DFT results

We ran DFT (r2SCAN) on L12 NbCo3 (Pm-3m) (no spin) and found that its compression modulus is 258 GPa. When ScO (Fm-3m) is calculated with DFT-PBE, the compression modulus is 176 GPa. We ran DFT (r2SCAN) on EuVHO2 (P4/mmm) and found that its compression modulus is 146 GPa. When VTi₂Sb (Ama2) is calculated with DFT (r2SCAN), the compression modulus is 118 GPa. When AlLiB₂ (R3m) is calculated with DFT (r2SCAN), the compression modulus is 89 GPa. When L21 InAu₂Y is calculated with DFT-PBE, the compression modulus is 90 GPa. When BeV₂TiGe (I4/mmm) is calculated with DFT (r2SCAN), the compression modulus is 164 GPa. We ran DFT (r2SCAN) on AlEuSi (P6₃/mmc) and found that its compression modulus is 60 GPa. We ran DFT (r2SCAN) on Ni₂Lu (Imma) and found that its compression modulus is 104 GPa. We ran r²SCAN+rVV10 on AlB3O6 (P-1) and found that its compression modulus is 72 GPa. We ran DFT (r2SCAN) on TlLa₃C (Pm3̄m) and found that its compression modulus is 59 GPa. We ran DFT (r2SCAN) on AlCrGe (Fdd2) and found that its compression modulus is 85 GPa. We ran DFT-PBE on Nd₂CaS₂F₄ (I4/mmm) and found that its compression modulus is 92 GPa. We ran DFT (r2SCAN) on TaTi₃P₄ (R3m) and found that its compression modulus is 157 GPa. We ran r²SCAN+rVV10 on CdCsP (P2₁3) and found that its compression modulus is 34 GPa. When Nb₂HgCTe₂ (P3̄m1) is calculated with DFT (r2SCAN), the compression modulus is 40 GPa. We ran DFT (r2SCAN) on TaLiSe₂ (R3m) and found that its compression modulus is 73 GPa. We ran DFT-PBE on YFe2B2 (I4/mmm) and found that its compression modulus is 126 GPa. We ran DFT (r2SCAN) on Cr3Si-type Ta₃Si and found that its compression modulus is 207 GPa. We ran r²SCAN+rVV10 on SnTiF₈ (Cmmm) and found that its compression modulus is 63 GPa. We ran DFT-PBE on Cr₂VSi₆ (Immm) and found that its compression modulus is 187 GPa. We ran DFT (r2SCAN) on BeCuLuP₂ (P3̄m1) (nonmagnetic calculation) and found that its compression modulus is 103 GPa. We ran DFT-PBE on Cr3CN2 (R-3m) and found that its compression modulus is 348 GPa. When Tc₈Mn₃Ca₅O₂₄ (R3) is calculated with DFT (r2SCAN), the compression modulus is 189 GPa. When Cs₂Te₂ (Pbam) is calculated with r²SCAN+rVV10, the compression modulus is 16 GPa. We ran DFT (r2SCAN) on HgHf₂Se (P6̄m2) and found that its compression modulus is 115 GPa. When NaCl-type thorium monoarsenide is calculated with r²SCAN+rVV10, the compression modulus is 109 GPa. In experiments on ThAs (Fm-3m), the bulk modulus is 118 GPa (high-pressure X-ray diffraction). We ran r²SCAN+rVV10 on BiAu₂KP₂ (C2/c) and found that its compression modulus is 51 GPa. When Rb6AlSb3 (P21/m) is calculated with r²SCAN+rVV10, the compression modulus is 16 GPa. When CaBeF4 (I41/a) is calculated with DFT (r2SCAN), the compression modulus is 95 GPa. When V₂TiSi₄Sb₂ (Cmcm) is calculated with DFT-PBE, the compression modulus is 129 GPa. When ScHfAl4 (F-43m) is calculated with DFT (r2SCAN), the compression modulus is 112 GPa.